Computed values

| compound | space group | functional | remark | net magnetic moment μ [μ_B/atom] | expt. |
|---|---|---|---|---|---|
| iseite (Mn2Mo3O8) | - | vdW-DF3-opt2 | - | 0.0 | - |
| tetragonal MnNi | No. 123 | BEEF-vdW | in its own antiferromagnetic order | 0.0 | - |
| C16 NiZr2 | - | rVV10 | - | 0.0 | - |
| monoclinic B3Ca4GdO10 | No. 8 | HSE06+D3 | in its own antiferromagnetic order | 0.0 | - |
| FeB-type LaSi | - | HSEsol | - | 0.0 | - |
| monoclinic perovskite BiMnO3 | No. 15 | rVV10 | - | 0.8 | saturation moment per atom = 0.72 μB (monoclinic distorted perovskite, ceramic, 5 K, magnetometry) |
| Mn2Al3Si3O11(OH)3 | P21/m | SCAN | in its own antiferromagnetic order | 0.0 | - |
| cubic Fe2GaMn | No. 225 | revPBE+D3 | in its own antiferromagnetic order | 0.0 | - |
| La4Cu6MnS10 | P-1 | r2SCAN+D4 | in its own antiferromagnetic order | 0.0 | - |
| rhombohedral Ni3O6Te | No. 146 | optB88-vdW | - | 0.2 | - |
| tetragonal CoSc2 | No. 140 | HSE06+D3 | in its own antiferromagnetic order | 0.0 | - |
| perovskite O3TiY | No. 62 | r2SCAN+U | - | 0.2 | saturation moment per atom = 0.16 μB (orthorhombic GdFeO3-type perovskite, single crystal, magnetometry) |
| CdS4Yb2 thiospinel | - | vdW-DF3-opt2 | in its own antiferromagnetic order | 0.0 | - |
| L21 Co2GeMn | - | PBE+D3 | - | 1.2 | saturation moment per atom = 1.28 μB (L21, spontaneous magnetisation at 4.2 or 5 K) |
| Nowotny chimney-ladder Mn15Si26 | - | PBE+D3 | - | 0.0 | - |
| cubic AlS8V4 | No. 216 | AM05 | - | 0.0 | - |